| formula | symmetry | functional | V/N [Å³/atom] | measured |
|---|---|---|---|---|
| AlCl3 | C2/m | PBE+D3(BJ) | 22 | volume = 22.09 Å³/atom (diffraction) |